{"formula": "rock-salt AgCl", "sg": "Fm-3m", "case": "+3.38% shear strain between [110] and [001]", "xc": "RPBE", "calculated smallest direct gap [eV]": 2.985, "lab value": "unstrained AgCl (Fm-3m): smallest direct gap 5.15 eV"}
{"formula": "monoclinic Ga3 In1 N6 Sc2", "sg": "Pm", "case": "+2% (001) biaxial strain", "xc": "DFT (PBEsol)", "calculated smallest direct gap [eV]": 0.579}
{"formula": "cubic Mn1 Te1", "sg": "Fm-3m", "case": "+0.5% (111) biaxial strain", "xc": "SevenNet-0 (machine-learned potential)", "remark": "not the ground state", "volume [Å³/atom]": 24.1, "lab value": "unstrained Mn1 Te1 (P63/mmc): volume 26.62 Å³/atom (diffraction)"}
{"formula": "beta-Si3N4", "sg": "P63/m", "xc": "DFT (PBEsol)", "remark": "without LO-TO splitting", "highest zone-center phonon [cm-1]": 1041, "lab value": "highest zone-centre phonon 1045 cm⁻¹ (beta, ceramic, 300 K, micro-Raman)"}
{"formula": "trigonal Ge1 P2 Yb1", "sg": "P3m1", "xc": "PW91", "calculated band gap [eV]": 0.00}
{"formula": "orthorhombic Gd2 Ir3 Pb5", "sg": "Cmc2_1", "xc": "PBE+U", "formation energy [eV/atom]": -0.21}
{"formula": "InScPI", "sg": "P4mm", "case": "at 1.5 GPa", "xc": "rev-vdW-DF2", "density of states within about 0.2 eV of the Fermi level [states/eV per atom]": 0.122}
{"formula": "trigonal C1 Ge6 Sn1", "sg": "P3m1", "case": "[0001] axis strained uniaxially by +2%", "xc": "DFT (PBEsol)", "volume [Å³/atom]": 21.4}
{"formula": "tetragonal Al2 Ga1 In1 N4", "sg": "P-42m", "case": "[001] axis strained uniaxially by +1.6%", "xc": "DFT (PBEsol)", "volume [Å³/atom]": 11.9}
{"formula": "cubic SrRuO3", "case": "under 2.5 GPa", "xc": "HSE06 hybrid DFT", "largest spin moment on one atom [μB]": 1.122, "lab value": "SrRuO3 (Pnma) at ambient pressure: ordered moment 1.4 μB (for Ru, neutron powder diffraction)"}
{"formula": "In2Ga2AlSb5", "sg": "R3m", "case": "-0.75% biaxial strain in the (0001) plane", "xc": "DFT (PBE)", "lattice constant a [Å]": 4.485, "lattice constant c [Å]": 55.56, "density [g/cm³]": 5.171, "mean distance to the nearest neighbour [Å]": 2.732, "shortest distance from Ga to its first shell of neighbours [Å]": 2.687, "longest distance from Ga to its first shell of neighbours [Å]": 2.727}
{"formula": "trigonal Co2 Ir1", "sg": "P-3m1", "case": "+1.6% biaxial strain parallel to (0001), zero out-of-plane strain", "xc": "DFT (PBEsol)", "magnetic moment [μB/atom]": 1.07}
{"formula": "anatase-type ZrO2", "sg": "I41/amd", "xc": "GW (G0W0@PBE)", "calculated band gap [eV]": 5.71, "lab value": "ZrO2 (phase not stated): band gap 5.8 eV (indirect)"}
{"formula": "cubic Fe3 Sn1", "sg": "Fm-3m", "xc": "PW91", "volume [Å³/atom]": 13.6, "lab value": "Fe3 Sn1 (P63/mmc): volume 13.98 Å³/atom (diffraction)"}
{"formula": "orthorhombic F4 K1 Na1 Ni1", "sg": "Fmm2", "case": "-0.5% (001) biaxial strain", "xc": "r2SCAN meta-GGA", "electron effective mass [m_e]": 5.16}
{"formula": "rhombohedral Cd1 Li1", "sg": "R-3m", "xc": "DFT (PBEsol)", "calculated band gap [eV]": 0.00}